sillenite-type Bi12TiO20: calculated and measured properties

Band gap: calculated: PBE0 4.33 eV; r2SCAN meta-GGA 2.86 eV; r2SCAN+rVV10, corrected for spin-orbit coupling 2.50 eV; LAK 2.93 eV; GGA-PBEsol 2.26 eV; LAK, on the r2SCAN structure 2.97 eV; HSE06, corrected for spin-orbit coupling 3.30 eV; G0W0 with spin-orbit coupling 3.42 eV; GW (G0W0 from r2SCAN) 3.72 eV; PBEsol with its own U and V, on the r2SCAN structure 2.37 eV; GGA-PBE 2.43 eV; HSE06 with spin-orbit coupling, on the r2SCAN structure 3.22 eV; DFT-LDA 2.22 eV; HSE06 hybrid DFT 3.53 eV | experiment: 3.1 eV (sillenite, single crystal)
C44: calculated: HSE06 hybrid DFT 18.1 GPa; r2SCAN+D3 26.5 GPa; optB86b-vdW 25.6 GPa; DFT-LDA 28.2 GPa; PBE0 18.9 GPa; revPBE 10.2 GPa; r2SCANh 22.9 GPa; GGA-PBE 19.5 GPa; LAK 21.8 GPa; rev-vdW-DF2 24.9 GPa; r2SCAN meta-GGA 23.5 GPa; revPBE+D3 26.3 GPa; GGA-PBEsol 25.3 GPa; PBE+D3 25.3 GPa | experiment: 25 GPa (295 K, piezoelectric resonance)
Volume: calculated: RPBE 17.69 Å³/atom; rVV10 16.62 Å³/atom; HSE06+D3 15.42 Å³/atom; optB86b-vdW 16.03 Å³/atom; HSE06 hybrid DFT 16.26 Å³/atom; revPBE+D3 15.94 Å³/atom; B3LYP 17.16 Å³/atom; DFT-LDA 15.21 Å³/atom; vdW-DF3-opt2 16.05 Å³/atom; GGA-PBEsol 15.8 Å³/atom; LAK 16.99 Å³/atom; GGA-PBE 16.82 Å³/atom; r2SCAN meta-GGA 16.16 Å³/atom; PBE0 16.25 Å³/atom | experiment: 16.09 Å³/atom (293 K, diffraction)